1. PbRhZrLi in F-43m, cubic: r2SCAN with spin-orbit coupling r2SCAN spin splitting at the valence band maximum 4 meV, valence-band-edge Rashba constant calculated with r²SCAN 0.07 eV Å, r2SCAN spin splitting at the conduction band minimum 28 meV, Rashba coupling strength αR at the bottom of the conduction band in r2SCAN 0.25 eV Å, proportion of conduction band edge spin polarization along one axis, r2SCAN meta-GGA 50 %
2. xenotime-type LuPO4: hybrid DFT (HSE06) calculated smallest direct band-gap energy Eg,dir 8.03 eV [experimental value: band gap = 8.27 eV (approximate value)]
3. Au2PtI2Cl2 in P-1, triclinic: hybrid DFT (HSE06) calculated band gap 2.44 eV
4. BiTl2SrBa4 in I4/mcm, tetragonal: DFT (PBEsol) ρ 6.53 g/cm³, electronic DOS g(EF) 1.01 per eV per atom
5. ScYO3 in R3c, rhombohedral: DFT (r2SCAN) ρ 4.71 g/cm³, formation energy with respect to competing phases 36 meV/atom, energy of cohesion 7.17 eV per atom [experimental value: ScYO3 (perovskite, Pnma): density = 4.931 g/cm³ (from unit-cell volume)]
6. Fe2Sr2O5 in Fmmm, orthorhombic: r2SCAN+U largest atomic magnetic moment 3.87 Bohr magnetons, spontaneous magnetization 0.00 T, ferromagnetic stabilization energy relative to the lowest competing magnetic order -185 meV per magnetic atom [experimental value: Fe2Sr2O5 (Pnma): ordered moment = 4.5 μB (for Fe, 77 K)]
7. Hg3AsSe4I in P31c, trigonal: hybrid DFT (HSE06) calculated band gap 2.34 eV [experimental value: Hg3AsSe4I (P63mc): band gap = 2.13 eV (optical absorption)]
8. LiBiF6 in R-3: a learned potential, at 300 K with vibrations, on a structure that the potential relaxed and DFT didn't vibrationally corrected equilibrium volume at room temperature (machine learning interatomic potential) 13.54 Å³ per atom [experimental value: volume = 13.55 Å³/atom (diffraction)]
9. UPS in P4/nmm, tetragonal: DFT (r2SCAN) ρ 8.34 g/cm³, formation energy with respect to competing phases -77 meV/atom, energy of cohesion 5.41 eV per atom, electronic DOS g(EF) 0.46 per eV per atom
10. Li4TlRuO6 in C2: DFT (r2SCAN) volume 10.2 Å³ per atom
11. BiPd2La2Sb in P3m1, trigonal: DFT (r2SCAN) ρ 8.74 g/cm³, formation energy with respect to competing phases 34 meV/atom, energy of cohesion 4.63 eV per atom, electronic DOS g(EF) 0.084 per eV per atom
12. NiCs2O2 in I4/mmm, tetragonal: DFT (r2SCAN) bulk elastic modulus 26 GPa